* hexagonal HfS (hafnium monosulfide) (P63/mmc), on the lattice of TiS: HSE lowest zone-center optical phonon frequency (negative if imaginary) 171.6 cm⁻¹
* tetragonal Ti2W2CN (I-4m2): GGA-PBEsol formation enthalpy -0.66 eV atom⁻¹
* monoclinic LaTe2 (lanthanum ditelluride) (C2/m), +1.5% uniaxial strain along [100]: GGA-PBEsol mean atomic volume 35.6 Å³ per atom; vs lab value: unstrained LaTe2 (P4/nmm): volume = 31.74 Å³/atom (diffraction)
* tetragonal CsCu4S3 (P4/mmm): r²SCAN (remark: doubtful: the average over energy may be far from the value at the Fermi level itself, and can even change the other way) density of states within about 0.2 eV of the Fermi energy 0.510 states/eV per atom
* trigonal InGa4AlAs6 (P3m1): B3LYP calculated band-gap energy 1.29 eV
* rhombohedral Zn3Al2Te6 (R3): GGA-PBEsol (remark: without LO-TO splitting) top zone-centre optical mode 311 cm⁻¹
* monoclinic GaVO4 (gallium vanadate) (P2/c), on the lattice of GaTaO4: SCAN calculated band-gap energy 1.88 eV
* tetragonal ordered ZnSe0.25S0.5Te0.25 (I-4), -1% biaxial strain in the (100) plane: PET-MAD-S 1.6 (machine-learned potential) E_strained − E_unstrained 0.983 meV atom⁻¹, ⟨σ_∥⟩ (tension positive) -0.770 GPa
* rhombohedral NaAlPb2O6 (R3): GGA-PBEsol C33 171.2 GPa, C44 61.39 GPa, Poisson's ratio (Voigt–Reuss–Hill average) 0.273, polycrystalline longitudinal sound velocity 5.062 km s⁻¹, polycrystalline shear wave velocity 2.828 km s⁻¹, θ_D^el 406.2 K
* Mg2Nb2O7 (C2/m): HSE calculated band-gap energy 4.96 eV
* cubic MgZnSi (F-43m): r²SCAN density of states within about 0.4 eV of the Fermi energy 0.080 states/eV per atom, Γ-point frequency of the computational cell's topmost phonon branch 330.4 cm⁻¹
* rhombohedral SrTl2O2 (R-3m), on the lattice of CaTl2O2: HSE06+D3(BJ) calculated band-gap energy 2.25 eV
* rhombohedral ordered SrTe0.25Se0.75 (R-3m): DFT-LDA mean atomic volume 30.3 Å³ per atom
* hexagonal Ti6AgGa (P-6m2): GGA-PBEsol (remark: doubtful) ρ_ph(300 K) in the ab plane 147.8 μΩ cm, c-axis ρ_e-ph at 300 K 217.2 μΩ cm, λ_ep 0.756, mean free path of electrons at 300 K 0.994 nm
* rhombohedral ZnPbO3 (R32): r²SCAN (remark: without LO-TO splitting) top zone-centre optical mode 577 cm⁻¹
* tetragonal ordered AlP0.5As0.25Sb0.25 (I-4): SOGGA formation enthalpy -0.31 eV atom⁻¹
* monoclinic ordered Zr0.5Ti0.5Te2 (C2/m), at 1 GPa: r²SCAN+D3(BJ) mean atomic volume 28.0 Å³ per atom
* orthorhombic MnB4 (manganese tetraboride) (Pnnm): SevenNet-0 (machine-learned potential) mean atomic volume 7.2 Å³ per atom; vs lab value: MnB4 (C2/m): volume = 7.33 Å³/atom (diffraction)
* rhombohedral ordered Mg0.25Cd0.75Se0.25Te0.75 (R3m): GAM θ_D^el 169.2 K
* rock-salt hafnium mononitride: PBEsol+SOC mean atomic volume 11.4 Å³ per atom; vs lab value: volume = 11.53 Å³/atom (diffraction)
* monoclinic HfNbTi2N2 (Pm), on the lattice of HfZrTi2N2: r²SCAN calculated band-gap energy 0.00 eV
* tetragonal AgAuZnCl4 (I-4): TM (remark: doubtful: it relaxed to a cell whose proportions differ from the given one's by over 8%) direction-averaged hole mass m_h (harmonic mean) 3.939 m0
* tetragonal CaMg3La2 (P4/mmm): PBEsol+SOC calculated band-gap energy 0.00 eV
* trigonal ScNaTe2 (P-3m1): GGA-PBEsol formation enthalpy -1.18 eV atom⁻¹